DFT results

With DFT (r2SCAN), we obtain for H in an interstitial position in MAX-phase V2GaC a H–host binding energy for a single guest atom of -0.54 eV, a partial atomic volume of a single added H atom of 1.3 Å³ and a Δμ_tot of the cell upon incorporation of a single H atom of 0.00 μB. With DFT (r2SCAN), we obtain for Sr2HoTaO6 (Fm-3m, cubic) a ΔE_f of -3.43 eV/atom. With DFT (r2SCAN), we obtain for the (201) surface of Sr2V5O9 (P4/mmm) a γ_surf of 1.67 J/m². With DFT (r2SCAN), we obtain for Ni5Ga6 (Immm) a modulus of elasticity in shear of 62 GPa and a Young's modulus E of 163 GPa. With DFT (r2SCAN), we obtain for the (11-1) face of monoclinic Cu6Sn5 an E_vac − E_F of 4.39 eV. Calculations on the (10-1) face of Bi3TiNbO9 (P2_1, monoclinic) with DFT (r2SCAN) yield an ionization potential of 6.67 eV. With r2SCAN+rVV10, we obtain for Sc5Te6 (C2/m, monoclinic) an equilibrium crystal shape (ECS) elongation of 1.01, an equilibrium morphology flatness of 1.01, a percentage area of the main crystallographic form in the equilibrium habit of 61 %, a Wulff-averaged surface energy of 0.527 J/m², a formation energy of a 5 nm nanoparticle of -1.286 eV/atom and a Wulff shape sphericity Ψ of 0.83. In experiments on WSe2 (P63/mmc), the formation enthalpy is -190 kJ/mol (at 298 K). Calculations on 2H-WSe2 with r2SCAN+D4 yield a ΔE_f of -0.62 eV/atom. Calculations on the (02-21) surface of L11 NiCu (R-3m) with DFT (r2SCAN) yield a γ_surf of 2.11 J/m². With hybrid DFT (HSE06), we obtain for LuAcO3 (Pnma) a computed min. direct gap of 5.77 eV. With DFT (r2SCAN), we obtain for interstitial Li in GaSi3C3N (Pm) (remark: may include the filling of a band) a Li–host binding energy for a single guest atom of -3.18 eV and an insertion voltage for a single Li atom of -3.18 V. Calculations on Nb15SnC8 (Cm, monoclinic) with DFT (r2SCAN) yield a V/N of 14.2 Å^3/atom. Calculations on NaSrYWO6 (P2_1, monoclinic) with DFT (r2SCAN) yield a bulk modulus of 119 GPa. With HSE06 with spin-orbit coupling, we obtain for Ba5Bi5O13 (C2, monoclinic) a computed electronic band gap of 0.91 eV. With r2SCAN+rVV10, we obtain for PbSn3Te4 (Pm-3m) a V/N of 32.4 Å^3/atom. Calculations on Y15TiSe16S16 (C2) with DFT (r2SCAN) yield a V/N of 23.6 Å^3/atom.